DFT results

[HSE06] Pb3SnZnTe5 in R3m (remark: doubtful: so small a gap may close between the k-points): calculated band gap = 0.1 eV
[OFR2] WSi in P213: calculated band gap = 0.0 eV
[r2SCAN50] gamma-Ge3N4, (110) biaxial strain, ε = -1.6%: calculated band gap = 6.3 eV
[r2SCAN+SOC] Cr3Si-type Nb3Al, -1.5% axial strain along [001] at fixed cross-section: calculated band gap = 0.0 eV [experiment: unstrained Nb3Al (Pm-3n): band gap 0 eV (a metal, no gap)]
[PBEsol] Eu2Ni3 in P-3m1: calculated band gap = 0.0 eV
[PBEsol] Rb2K2Zn2SiGe in Cm, Cm order with 67% unlike pairs: calculated band gap = 0.4 eV
[r2SCANh] tellurantimony (Sb2Te3), sheared by +2.25% between the [1-100] and [0001] axes: calculated band gap = 0.5 eV [experiment: unstrained Sb2Te3 (rhombohedral tetradymite-type, R-3m): band gap 0.24 eV (300 K, tunnelling spectroscopy)]
[PBE0] NaIn4I5 in R-3m, (0001) biaxial strain, ε = +1.2%: calculated band gap = 2.7 eV